DFT results

DFT-LDA gives SSe5Te2Zn8 (F222) an electronic density of states near the Fermi level (within about 0.4 eV) of 0.297 states/eV per atom.
vdW-DF-C09 gives PSb5Sc6 (C2/m) (constrained to the Sc6PAs5 lattice) an electronic density of states near the Fermi level (within about 0.4 eV) of 0.212 states/eV per atom.
DFT (PBEsol) gives CuFeO3SeSr2 (P4/nmm) an electronic density of states near the Fermi level (within about 0.4 eV) of 0.385 states/eV per atom, a spin polarization P close to the Fermi level of -64.32 % and a highest spin magnetic moment among all atomic sites of 3.474 μ_B. Experiment gives it an ordered moment of 4.07 μB (for Fe, 1.5 K, neutron powder diffraction).
HSE06 hybrid DFT predicts that BPt4U (P6/mmm) (+1.5% biaxial strain parallel to (11-20), zero out-of-plane strain) (remark: doubtful: the cells may be in different spin or electronic states, so their differences needn't come from the stated change) has an electronic density of states near the Fermi level (within about 0.4 eV) of 0.353 states/eV per atom, a spin polarization P close to the Fermi level of 18.91 %, a highest spin magnetic moment among all atomic sites of 2.119 μ_B and a strain energy per atom of 3.672 meV atom⁻¹.
DFT-LDA predicts that AuC4Nb8Sn3 (Imm2) (under 6 GPa pressure) has an electronic density of states near the Fermi level (within about 0.4 eV) of 0.494 states/eV per atom.
DFT-LDA predicts that AuBr6Cu (P3) has an electronic density of states near the Fermi level (within about 0.4 eV) of 1.037 states/eV per atom.
WC gives AgCsF6Li (P-31c) (remark: doubtful: the average over energy may be far from the value at the Fermi level itself, and can even change the other way) an electronic density of states near the Fermi level (within about 0.4 eV) of 0.603 states/eV per atom.
DFT-LDA predicts that In3O6V (R3) (moments aligned ferromagnetically) (remark: doubtful: the average over energy may be far from the value at the Fermi level itself, and can even change the other way) has an electronic density of states near the Fermi level (within about 0.4 eV) of 0.370 states/eV per atom.